Computed values

InGa5P3As3 in Pm
functional: PBE0@PBE
theoretical smallest direct gap: 2.163 eV

Al2NCl in P3m1
functional: LDA
remark: doubtful: it includes the strain energy of another functional's geometry
formation energy: -0.95 eV/atom

BaSrHf2O6 in P4/mmm, (100) plane strained biaxially by +1%
functional: PBEsol
mean atomic volume: 14.3 Å3/atom

Na2HgSn in F-43m
functional: PBEsol
mean atomic volume: 23.4 Å3/atom

InB2N2P in Imm2
functional: PBEsol
volumetric mass density: 3.289 g/cm³
average nearest-neighbour interatomic distance: 1.646 Å
a: 2.562 Å
b: 5.235 Å
unit cell dimension c: 14.71 Å
mean first-shell distance at the In site: 2.126 Å

PtNiAl2 in P4/mmm
functional: LDA
electronic DOS in a window of about ±0.2 eV centered on the Fermi energy: 0.378 states/eV per atom
mean Fermi speed: 7.646 10⁵ m/s

w-boron nitride
functional: PBE
volumetric mass density: 3.450 g/cm³
average nearest-neighbour interatomic distance: 1.567 Å
a: 2.555 Å
unit cell dimension c: 4.225 Å
avg. NN distance at the B site (4 neighbors): 1.571 Å
experiment: density = 3.49 g/cm³ (wurtzite, 296 K), a = 2.55 Å (wurtzite, 300 K)

ScInNb2S4Se4, sheet
functional: r2SCAN
remark: doubtful: so small a gap may close between the k-points
theoretical bandgap energy: 0.04 eV

Bi2Te2Se, sheet, biaxially strained in plane by +2.4%
functional: MACE-MPA-0 (machine-learned potential)
lowest zone-centre optic mode frequency (negative when imaginary): 34.67 cm⁻¹

In2CS in P3m1
functional: PW91
remark: doubtful: it includes the strain energy of another functional's geometry
formation energy: 0.25 eV/atom

Ca3Cu2O4Cl2 in I4/mmm, (001) plane strained biaxially by +0.5%
functional: TPSS
remark: doubtful
electronic DOS in a window of about ±0.4 eV centered on the Fermi energy: 0.148 states/eV per atom

Cs6CoZnCl10 in I-42m, uniaxial [110] strain of -0.8%
functional: revPBE
total magnetic moment per atom: 0.17 μB/atom

TlCrF5 in Pmn21
functional: r2SCAN
total magnetic moment per atom: 0.00 μB/atom

hcp Cu in P63/mmc, at 4.5 GPa
functional: LDA (VWN)
electronic DOS in a window of about ±0.2 eV centered on the Fermi energy: 0.321 states/eV per atom
mean Fermi speed: 9.645 10⁵ m/s

gold in Fm-3m
functional: revPBE
mean atomic volume: 18.6 Å3/atom
experiment: volume = 16.96 Å³/atom (diffraction)

Al7As4Sb3 in R3m, (0001) plane strained biaxially by +1%
functional: HSE06
theoretical smallest direct gap: 1.203 eV

GeHf2O6 in C222
functional: r2SCAN
effective mass of electrons: 0.62 m_0

YScAl2O6 in P-3m1
functional: MACE-MPA-0+D3(BJ) (machine-learned potential)
remark: without LO-TO splitting
maximum zone-center phonon frequency (no LO-TO splitting): 806 cm⁻¹

Ba2ZrTiO6 in Fm-3m, (001) plane strained biaxially by +4.5%
functional: PBE
strain energy: 47.47 meV/atom
avg. in-plane stress (+ = tension): 11.26 GPa

In3GaSe3S, sheet, biaxially strained in plane by -1.5%
functional: r2SCAN
remark: doubtful
conduction band minimum below the vacuum level: 4.11 eV

rhombohedral CsGeCl3 in R3m
functional: PBE+D3
harmonic mean of the directional hole effective masses: 0.219 m_0

In2PAs in P-4m2, +2.4% biaxial strain in the (001) plane, other dimensions held
functional: PBEsol
strain energy: 11.75 meV/atom
avg. in-plane stress (+ = tension): 2.830 GPa

WSeTe, sheet, biaxially strained in plane by +2%
functional: PBE
strain energy: 9.899 meV/atom
average in-plane stress (tensile positive): 2.235 N/m

silver monochloride in P63mc
functional: SCAN
remark: without LO-TO splitting
maximum zone-center phonon frequency (no LO-TO splitting): 233 cm⁻¹
experiment: AgCl (Fm-3m): highest zone-centre phonon = 105 cm⁻¹ (290 K, far-infrared reflection)

Sn2Ge3Se2Te3 in Cm, (001) plane strained biaxially by +3%
functional: PBEsol
strain energy: 11.80 meV/atom
avg. in-plane stress (+ = tension): 2.268 GPa

V3Al in Pm-3n
functional: PBEsol
formation energy: -0.13 eV/atom

Li2SrMgP2O8 in P-3
functional: SevenNet-0 (machine-learned potential)
elastic stiffness c44: 49.22 GPa
isotropic Poisson ratio (VRH): 0.269
longitudinal sound velocity v_l (polycrystalline): 6.599 km/s
transverse elastic wave velocity in the polycrystal: 3.711 km/s
Θ_D (elastic): 551.6 K

CrCo2Al in Fm-3m, (111) plane strained biaxially by +0.5%
functional: PBEsol
total magnetic moment per atom: 0.75 μB/atom
experiment: unstrained CrCo2Al (Fm-3m): saturation moment per atom = 0.388 μB (at 4.2 or 5 K)

In2GaAlSe6 in Cm
functional: PBE+D3
remark: doubtful: it includes the strain energy of another functional's geometry
formation energy: -0.59 eV/atom

ordered InTe0.5Se0.5, sheet, uniaxially strained in-plane by +2%, normal to a shortest lattice vector
functional: r2SCAN
remark: doubtful
valence band maximum below the vacuum level: 5.66 eV

Cu4MgPb in P-6m2, pressurized to 10 GPa
functional: PBE
electronic DOS in a window of about ±0.2 eV centered on the Fermi energy: 0.187 states/eV per atom

MgCuP in Pnma, (100) plane strained biaxially by -1%
functional: PBEsol
lowest zone-centre optic mode frequency (negative when imaginary): 82.33 cm⁻¹